Computed values

r2SCAN gives CrPdFe4 (F-43m) a magnetic moment per atom of 2.54 μB per atom.
r2SCAN gives BaSr2Zn3O6 (C2) (at 6 GPa) an a of 9.881 angstrom, a b-axis lattice constant of 5.644 angstrom, a lattice parameter c of 6.378 angstrom, a mass density of 5.651 g cm⁻³, a ⟨dNN⟩ of 2.031 angstrom and a min. Zn–1NN distance of 1.879 angstrom.
HSE06 gives Sn2Ge5Si (P3m1) a calculated band-gap energy of 0.00 eV.
PBEsol gives CuBC4N4 (P-43m) (+2.4% biaxial strain in the (111) plane) an εs of 3.4.
r2SCAN+D3(BJ) gives Al5PAsSb3 (Imm2) (remark: doubtful) an εs of 11.1.
r2SCAN predicts that AlCa2F8 (C2/m) (under +1.5% shear between [100] and [010]) (remark: without LO-TO splitting) has an ω_max(Γ) of 617 cm^-1.
HSE06 predicts that In3AgAs2Te2 (P-4m2) has a calculated Eg (direct) of 0.436 eV.
DD-RSH-CAM predicts that Al2AgLiSe4 (I-42m) (under +1.8% shear between [110] and [001]) has a calculated band-gap energy of 3.11 eV.
In the lab, unstrained BaO (Fm-3m) shows a highest zone-centre phonon of 146 cm⁻¹ (infrared TO mode). rigid-ion Morse (force field) gives NiAs-type BaO (P6_3/mmc) (-1% biaxial strain parallel to (10-10)) (remark: without LO-TO splitting) an ω_max(Γ) of 472 cm^-1.
HSE06 predicts that TiGeO4 (Cmmm) (+1.5% uniaxial strain along [001], other dimensions held) has a calculated Eg (direct) of 2.810 eV.
HSE06+D3(BJ) predicts that ZrPt2S3Se3 (P3m1) has a formation energy from the elements of -0.88 eV atom⁻¹.
r2SCAN gives In2PAs (P3m1) (-1.2% biaxial strain in the (0001) plane) a lowest optical-branch frequency at the BZ center (negative for an imaginary mode) of 37.75 cm^-1.
LDA gives Ta2Si3C4Ge (I-4m2) an average DOS within approximately ±0.2 eV of the Fermi level of 0.542 states/eV per atom.
HSE06 predicts that SnGeSeTe (R3m) (external pressure of 0.5 GPa) has a calculated Eg (direct) of 0.664 eV.
PBEsol predicts that AgYS2 (P2/m) has an εs of 14.7.
r2SCAN+D3(BJ) predicts that SnCdO3 (P2_1/m) has an εs of 9.3.
PBEsol predicts that LiCaYF6 (P3) has an elastic constant C33 of 164.7 GPa, an elastic constant C44 of 56.50 GPa, a Poisson's ratio νH in the Hill approximation of 0.286, a polycrystalline longitudinal sound velocity of 5.860 km/s, a vt (polycrystal) of 3.209 km/s and a Debye temperature (elastic) of 474.7 K.
r2SCAN gives GaNaTe2 (P-4m2) a formation energy from the elements of -0.66 eV atom⁻¹.
GFN1-xTB (tight binding) gives Ga5As4Sb (R3m) (cell parameters taken from In5As4Sb) a lowest optical-branch frequency at the BZ center (negative for an imaginary mode) of 31.54 cm^-1.
PBEsol gives Zn3Au2CuPd6 (Cmmm) a mass density of 12.50 g cm⁻³, a ⟨dNN⟩ of 2.611 angstrom, an a of 4.081 angstrom, a b-axis lattice constant of 12.28 angstrom, a lattice parameter c of 6.850 angstrom and an average distance d_avg from Au to the 12 nearest atoms of 2.807 angstrom.
SevenNet-l3i5 (machine-learned potential) gives Ti3NbCN3 (P4/mmm) a formation energy from the elements of -1.39 eV atom⁻¹.
DD-RSH-CAM predicts that TiMgF6 (Fm-3m) has a calculated band-gap energy of 11.54 eV.
LDA predicts that CdZnSeTe (R3m) (remark: doubtful: it includes the strain energy of another functional's geometry) has a formation energy from the elements of -0.41 eV atom⁻¹.
MS-PBEl predicts that TeSe2 (Cmmm) (remark: doubtful: it includes the strain energy of another functional's geometry) has a formation energy from the elements of 0.10 eV atom⁻¹.